Ti6PtAs2 in P-62m
functional: r2SCAN+SOC
volume: 16 Å^3/atom

cubic MnIr7 in #225
functional: r2SCAN+rVV10
remark: not the ground state
volume: 14 Å^3/atom

monoclinic wolframite-type CuWO4 in P2/c
functional: DFT (PBEsol)
remark: not the ground state
largest on-site spin moment: 0.617 μB
observed: CuWO4 (triclinic cuproscheelite, P-1): ordered moment 0.67 μB (for Cu)

cubic MgZrCuZn in #216
functional: PET-MAD-S 1.6 (machine-learned potential)
volume: 17 Å^3/atom

rhombohedral Ag3SeF in #146, constrained to the Ag3SF lattice
functional: r2SCAN+D3(BJ)
remark: doubtful
direction-averaged optical dielectric constant: 7.757
polarization-averaged long-wavelength refractive index: 2.785

tetragonal ZrAu5P in #123
functional: DFT (PBEsol)
near-Fermi-level density of states (DOS, window half-width ≈ 0.2 eV): 0.578 states/eV per atom

orthorhombic AlGaSbBi in #24
functional: DFT (LDA)
volume: 29 Å^3/atom

orthorhombic NaCN in #62
functional: hybrid DFT (HSE06)
calculated energy band gap: 7.6 eV